C6H20BGaO (P-1): theory against experiment

Volume: calculated: r²SCAN+rVV10 8.41 Å³/atom | lab: 9.39 Å³/atom (190 K, diffraction)